Simulation summary

Q: What does LDA give for Cd<sub>2</sub>SSe (Cm)?
A: The energy of formation is -0.6 eV/atom.

Task: estimate the PBE result for Fe<sub>2</sub>CoMn (Imm2) (remark: doubtful).
Answer: energy of formation 0.1 eV/atom

Q: What does PBEsol give for Cs<sub>2</sub>CuInCl<sub>6</sub> (Fm-3m)?
A: The energy of formation is -1.4 eV/atom.

Task: estimate the r2SCAN result for In<sub>2</sub>AlAs<sub>2</sub>Sb (Imm2).
Answer: energy of formation -0.4 eV/atom

Q: What does SevenNet-0 (machine-learned potential) give for RbLiTa<sub>2</sub>O<sub>6</sub> (Pmm2)?
A: The energy of formation is -2.6 eV/atom.

Task: estimate the PET-OMat-S (machine-learned potential) result for Ru<sub>3</sub>Ni<sub>2</sub>Ge<sub>2</sub>Si<sub>3</sub> (Cmmm) (remark: doubtful: it includes the strain energy of another functional's geometry).
Answer: energy of formation -0.4 eV/atom

Q: What does MACE-MPA-0 (machine-learned potential) give for AuScGa<sub>2</sub> (Fm-3m)?
A: The energy of formation is -0.4 eV/atom.

Task: estimate the PET-MAD-S 1.6 (machine-learned potential) result for HfZr<sub>2</sub>Nb<sub>2</sub>N<sub>5</sub> (Cm).
Answer: energy of formation -1.7 eV/atom

Task: estimate the r2SCAN result for SnSi<sub>2</sub> (P6/mmm) (remark: doubtful: it relaxed to a cell whose proportions differ from the given one's by over 8%).
Answer: energy of formation 0.6 eV/atom

Task: estimate the TPSS result for K2PtH6 (Fm-3m).
Answer: energy of formation -0.4 eV/atom

Q: What does PBE give for YGaAlN3 (P1) (remark: doubtful: it includes the strain energy of another functional's geometry)?
A: The energy of formation is -1.1 eV/atom.

Q: What does PBE give for MgLa<sub>2</sub>P<sub>2</sub>Te (P-6m2)?
A: The energy of formation is -1.1 eV/atom.

Q: What does PBE+D3(BJ) give for SbPO<sub>5</sub> (Cc) (remark: doubtful: it includes the strain energy of another functional's geometry)?
A: The energy of formation is -1.4 eV/atom.

Q: What does PBE give for Cd<sub>5</sub>SeTe<sub>4</sub> (I4/mmm)?
A: The energy of formation is -0.3 eV/atom.

Task: estimate the MACE-MPA-0+D3(BJ) (machine-learned potential) result for Rb<sub>3</sub>TaNb<sub>2</sub>O<sub>9</sub> (Cm).
Answer: energy of formation -2.6 eV/atom

Task: estimate the PBEsol result for HfNb3O8 (C222).
Answer: energy of formation -2.8 eV/atom

Q: What does PBE give for CoAu<sub>2</sub>In<sub>3</sub> (P3m1) (remark: doubtful: it includes the strain energy of another functional's geometry)?
A: The energy of formation is 0.2 eV/atom.

Q: What does r2SCAN+D4 give for Zn<sub>2</sub>GaAl<sub>3</sub>O<sub>8</sub> (R-3m)?
A: The energy of formation is -2.8 eV/atom.

Task: estimate the LDA result for Sc<sub>4</sub>GaN<sub>5</sub> (C2/m) (remark: doubtful: it includes the strain energy of another functional's geometry).
Answer: energy of formation -1.9 eV/atom

Q: What does PBEsol give for Li<sub>4</sub>AsCl (R-3m)?
A: The energy of formation is -1.0 eV/atom.

Q: What does PBEsol give for Mn<sub>5</sub>Pt<sub>2</sub>Pd<sub>3</sub> (P2/m) (remark: doubtful: it includes the strain energy of another functional's geometry)?
A: The energy of formation is -0.1 eV/atom.

Q: What does PBE+U give for Na2Ni2Ge2O7 (Ama2)?
A: The energy of formation is -1.8 eV/atom.

Experimentally, HfRu (Pm-3m) has a formation enthalpy of -183.6 kJ/mol (calorimetry).
Q: What does RPBE give for CsCl-type HfRu?
A: The energy of formation is -0.8 eV/atom.

Task: estimate the MACE-MPA-0 (machine-learned potential) result for Sr<sub>2</sub>BiNbO<sub>6</sub> (I4/m).
Answer: energy of formation -2.6 eV/atom

Task: estimate the PBE result for KAg<sub>2</sub>NbS<sub>4</sub> (I-42m).
Answer: energy of formation -0.7 eV/atom

Task: estimate the PBEsol result for NbW<sub>3</sub>Si<sub>4</sub> (Pmm2).
Answer: energy of formation -0.2 eV/atom

Task: estimate the rVV10 result for CuSn<sub>2</sub>ZnO<sub>4</sub> (P4/nmm).
Answer: energy of formation -1.1 eV/atom

Task: estimate the PBEsol+D3(BJ) result for Ga4PSb3 (Pmm2) (remark: doubtful: it includes the strain energy of another functional's geometry).
Answer: energy of formation -0.1 eV/atom

Task: estimate the rev-vdW-DF2 result for gallium vanadium carbide (GaVC2) (Cm, #8) (remark: doubtful: it includes the strain energy of another functional's geometry).
Answer: energy of formation 0.4 eV/atom

Q: What does PET-MAD-S 1.6 (machine-learned potential) give for In<sub>3</sub>GaPSb<sub>3</sub> (Pmm2)?
A: The energy of formation is -0.2 eV/atom.

Experimentally, BiTe (P-3m1) has a formation enthalpy of -34 kJ/mol (298 K, EMF of concentration cells).
Task: estimate the PET-OMat-S (machine-learned potential) result for BiTe (bismuth monotelluride) (Fm-3m) (remark: doubtful: it includes the strain energy of another functional's geometry).
Answer: energy of formation 0.0 eV/atom

Q: What does LDA give for K<sub>2</sub>TaBiO<sub>6</sub> (Amm2) (remark: doubtful: it includes the strain energy of another functional's geometry)?
A: The energy of formation is -2.2 eV/atom.